DFT results

## monoclinic Ta₂Zn₄O₉ (C2/c)
HSE06 results
calculated minimum direct energy gap: 5.24 eV

## M-neodymium orthotantalate
r2SCAN results
εs: 19.7
expt.: static permittivity = 18.7 (M-type fergusonite, I2/a, ceramic, 300 K, infrared reflectivity fit)